DFT results

Compound, Space group, Case, observed, Theory, Remark, Result
tetragonal Sr2Pd4As3, "I-4m2, no. 119", -, -, HSE, -, density of states N(E) averaged over approximately E_F ± 0.2 eV 0.251 states/eV per atom
tetragonal perovskite monostrontium ruthenate, "I4/mcm, no. 140", -, "SrRuO3 (Pnma): ordered moment = 1.4 μB (for Ru, neutron powder diffraction)", GGA-PBEsol, -, density of states N(E) averaged over approximately E_F ± 0.2 eV 0.548 states/eV per atom; spin polarisation near the Fermi level -19.62 %; highest spin magnetic moment among all atomic sites 1.094 μB
monoclinic InAuAs2, "C2/m, no. 12", -1.6% biaxial strain in the (001) plane, -, GGA-PBEsol, -, density of states N(E) averaged over approximately E_F ± 0.2 eV 0.236 states/eV per atom; average Fermi velocity 9.426 10⁵ m/s; strain energy per atom 4.371 meV/atom; mean biaxial stress (tension positive) -1.910 GPa
orthorhombic CrPt, "Pmma, no. 51", on the lattice of VPt, -, TM, -, density of states N(E) averaged over approximately E_F ± 0.2 eV 0.893 states/eV per atom; average Fermi velocity 2.845 10⁵ m/s
orthorhombic Zr2PdSi2, "Immm, no. 71", at 3 GPa, -, DFT-LDA, -, density of states N(E) averaged over approximately E_F ± 0.2 eV 0.634 states/eV per atom
Yb2Eu2Bi2O, I4/mmm, +3% biaxial strain in the (001) plane, -, GGA-PBEsol, "doubtful: the average over energy may be far from the value at the Fermi level itself, and can even change the other way", density of states N(E) averaged over approximately E_F ± 0.2 eV 1.177 states/eV per atom
VCuAl, P4/nmm, -, -, rSCAN, -, density of states N(E) averaged over approximately E_F ± 0.2 eV 0.501 states/eV per atom
MnIrCoSn, F-43m, -, -, optB88-vdW, -, density of states N(E) averaged over approximately E_F ± 0.2 eV 0.285 states/eV per atom; average Fermi velocity 5.835 10⁵ m/s; spin polarisation near the Fermi level 86.51 %; highest spin magnetic moment among all atomic sites 3.424 μB